DFT results

ScNiLiAl in F-43m by BLYP → atomic volume 15 Å³ per atom
HfMgTi2P2 in I4mm by DFT-HSE06 → calculated band-gap energy 0.0 eV
MoPdTe4 in P21/c by mBEEF → heat of formation -0.2 eV/atom
RuP4 in C2221 by MACE-MPA-0 (machine-learned potential) (remark: without LO-TO splitting) → ω_max(Γ) 454 cm^-1
CaMn2O5 in Pmmn, +2% uniaxial strain along [001] by DFT-PBEsol → total magnetic moment per atom 0.0 μB per atom
BaAg2GeSSe3 in P1 by BEEF-vdW (remark: doubtful: it includes the strain energy of another functional's geometry) → heat of formation -0.8 eV/atom
CdVF6 in Fm-3m, FM by DFT-HSE06 → max. atomic spin moment m_s 0.987 μ_B
Ta2NbB4 in Immm by DFT-HSE06 → density of states N(E) averaged over approximately E_F ± 0.2 eV 0.222 states/eV per atom
Ti3Co4Pt in R-3m by DFT (LDA) → density of states N(E) averaged over approximately E_F ± 0.2 eV 0.746 states/eV per atom
C34H28N4 in C2/m, under an applied pressure of 1.5 GPa by HSE06+D3(BJ) → calculated direct band gap 1.667 eV
BaB2HfO6 in R-3 by DFT-HSE06 → atomic volume 13 Å³ per atom [measured: BaB2HfO6 (R3c): volume = 13.00 Å³/atom (295 K, diffraction)]
Hf4Se7Te in P3m1, -1.5% biaxial strain in the (0001) plane by r2SCAN+D3(BJ) → atomic volume 25 Å³ per atom
CaTiSeO6 in P-31m by DFT-r2SCAN → density of states N(E) averaged over approximately E_F ± 0.4 eV 0.419 states/eV per atom, spin polarization near the Fermi level -50.06 %, max. atomic spin moment m_s 0.171 μ_B, total energy with respect to the P312-ordered phase 259.8 meV per atom
MnAu6Ag2 in C2/m, under biaxial strain of +2.4% in the (100) plane by LDA (VWN) → total magnetic moment per atom 0.5 μB per atom
MgZnPbTiO6 in R3 by PET-OMat-S (machine-learned potential) → atomic volume 12 Å³ per atom
ScIr2In in Fm-3m by DFT-PBEsol → atomic volume 16 Å³ per atom
TaNb3As2Bi2 in Cm by DFT (LDA) (remark: doubtful: it includes the strain energy of another functional's geometry) → heat of formation -0.1 eV/atom
Al4Co5 in I4/mmm by GAM → atomic volume 12 Å³ per atom
C4H12P10S8 in P-1, under an applied pressure of 2 GPa by PET-MAD-S 1.6+D3(BJ) (machine-learned potential) (remark: doubtful: it relaxed to a cell whose proportions differ from the given one's by over 8%) → atomic volume 15 Å³ per atom
ZnAl2B6 in P6/mmm by AM05 → calculated band-gap energy 0.0 eV
Hf2VSn in P4/mmm by TASK → reflectance at 589 nm 47.68 %, index of refraction at 589 nm 3.202, imaginary part of the refractive index at 589 nm 2.612, index of refraction at 193 nm 1.557, imaginary part of the refractive index at 193 nm 2.308
Zr3O in P6322 by PET-MAD-S 1.6 (machine-learned potential) → atomic volume 18 Å³ per atom [measured: Zr3O (R-3c): volume = 17.83 Å³/atom (diffraction)]
ZnGeF6 (zinc hexafluorogermanate) in P-31c by DFT-r2SCAN → lowest photon energy hν with α ≥ 10 μm⁻¹ 6.647 eV, reflectance at 589 nm 3.788 %, index of refraction at 589 nm 1.483, imaginary part of the refractive index at 589 nm 0.000, index of refraction at 193 nm 1.700, imaginary part of the refractive index at 193 nm 0.115
Nb6C5S in P-31m by DFT-PBEsol → atomic volume 12 Å³ per atom
AgCuBi in I4/mmm, ε_[100] = -2.4%, uniaxial by DFT-PBEsol → atomic volume 19 Å³ per atom
CaK2Se2 in P-3m1, (10-10) biaxial strain, ε_∥ = +1.6%, ε_⊥ = 0 by DFT-HSE06 → calculated band-gap energy 2.8 eV
Y2AsSb in P-6m2 by SOGGA → calculated band-gap energy 0.0 eV
C16H15 in P-1, at 1.5 GPa by HSE06+D3(BJ) (remark: doubtful: the cell isn't fully relaxed) → calculated direct band gap 1.717 eV
Ta5W4Al in P4/mmm by SevenNet-l3i5 (machine-learned potential) → atomic volume 17 Å³ per atom
CrPt in P4/mmm by DFT-r2SCAN → density of states N(E) averaged over approximately E_F ± 0.4 eV 1.148 states/eV per atom, max. atomic spin moment m_s 3.098 μ_B [measured: CrPt (CuAu (L1_0) type, P4/mmm): ordered moment = 2.24 μB (for Cr, 298 K, neutron diffraction)]
C2H6Zn in P21/c, under an applied pressure of 4 GPa by HSE12s → electron band mass 0.87 m0
MgHg2ZnSe4 in C2 by MACE-MPA-0 (machine-learned potential) → total energy with respect to the I-42m-ordered phase -5.702 meV per atom